SCAN predicts that ordered In0.5Al0.5N in No. 156 has a directional harmonic mean hole mass ⟨1/mh*⟩⁻¹ of 0.492 m_0. rVV10 gives C2H18CdN2O12S2 in No. 2 (-0.8% biaxial strain parallel to (001)) (remark: doubtful) a directional harmonic mean hole mass ⟨1/mh*⟩⁻¹ of 3.789 m_0. HSE06 predicts that Ag2SnSe2Te in No. 36 (at p = 1.5 GPa) has a lattice constant a of 12.78 Å, a cell parameter along the b axis of 7.556 Å, a lattice parameter c of 7.210 Å, a D_calc of 5.914 g/cm3, an avg. NN distance rNN of 2.586 Å and a shortest Ag–neighbor distance in the first coordination shell of 2.621 Å. HSE06 predicts that Cd6S2Se3Te in No. 8 (+0.8% biaxial strain parallel to (001)) has a largest Se–ligand distance in the first coordination shell of 2.700 Å and a relative change in the (001) interplanar spacing of -0.946 %. PET-OMat-S (machine-learned potential) gives intermetallic V2RhCo in No. 123 a formation energy from the elements of -0.23 eV atom⁻¹. revPBE0 gives AlTaO4 in P1 a calculated band gap Eg of 5.29 eV. BEEF-vdW predicts that TaAl2O4 (tantalum aluminum oxide) in No. 74 (remark: doubtful: it includes the strain energy of another functional's geometry) has a formation energy from the elements of -2.23 eV atom⁻¹. Stillinger-Weber (force field) predicts that zinc-blende CdS in F-43m (+1.5% shear strain between [110] and [001]) has a strain-induced change in total energy of 0.813 meV/atom and a shear component of the stress tensor of 0.697 GPa. HSE06 predicts that Mn2V3GaS8 (manganese vanadium gallium sulfide) in No. 166 (remark: not the ground state) has a volume of 19.2 Å³/atom. PBEsol predicts that HgBr3 (mercury bromide) in No. 5 has an average of the 4 shortest interatomic distances from the Hg site of 2.641 Å. LDA gives Pt2CuAl in P2/m a volume of 13.7 Å³/atom. HSE06 predicts that Ba2SrSn2O7 (barium strontium tin oxide) in No. 139 has a calculated band gap Eg of 3.77 eV. PBEsol+SOC predicts that RbPrSe2 (rubidium praseodymium selenide) in No. 166 (+0.8% biaxial strain parallel to (10-10)) has a N(E) within ~0.2 eV of EF of 2.143 states/eV per atom, a largest local spin magnetic moment μ_spin of 1.894 Bohr magnetons and a max. abs. orbital moment on a single atom of 1.848 Bohr magnetons. r2SCAN predicts that CuAl3P2Se2 in No. 115 has an elastic stiffness constant C13 of 62.59 GPa, an elastic stiffness constant C33 of 113.2 GPa, an elastic stiffness constant C44 of 49.64 GPa, a ν (Hill average) of 0.291, an isotropic aggregate VP of 6.096 km/s and a speed of sound (shear waves, polycrystal) of 3.310 km/s. WC gives CoNiSi4 in Pmmn a calculated band gap Eg of 0.00 eV. PBEsol predicts that Fe4Pd3Ni in I4/mmm (+0.8% biaxial strain in the (001) plane) has a magnetic moment per atom of 1.63 μ_B/atom. r2SCAN gives CoB in I41/amd (-1% biaxial strain in the (001) plane) a calculated band gap Eg of 0.00 eV. Experimentally, unstrained CoB (Pnma) has a band gap of 0 eV (a metal, no gap). MACE-MPA-0 (machine-learned potential) predicts that LuOF in R-3m has a volume of 12.4 Å³/atom. PET-OMat-S (machine-learned potential) predicts that Sn2Pb2HgSe5 (tin lead mercury selenide) in No. 8 has a formation energy from the elements of -0.41 eV atom⁻¹. r²SCAN+rVV10 gives CSe2 in No. 167 a formation energy from the elements of 0.68 eV atom⁻¹. r2SCAN gives SiO2 in No. 19 (+1% biaxial strain parallel to (001)) a calculated lowest direct bandgap of 6.180 eV. When unstrained SiO2 (P42/mnm) is measured, the optical gap is 8.75 eV (single crystal, 290 K, optical absorption threshold). PBEsol gives BaTiS4 (barium titanium sulfide) in No. 15 (+1% biaxial strain parallel to (100)) (remark: doubtful) an effective mass of electrons of 2.46 m_0. HSE03 gives InSiTe3 in P-31m a photon energy at which the absorption coefficient reaches 10 μm⁻¹ of 1.720 eV, a reflectance at 589 nm of 35.88 %, a refractive index n (λ = 589 nm) of 3.774, an absorption index k at 589 nm of 0.868, a refractive index n (λ = 193 nm) of 1.561 and an absorption index k at 193 nm of 2.659. r²SCAN-L gives intermetallic Hf4FeZn in No. 123 a N(E) within ~0.2 eV of EF of 0.572 states/eV per atom.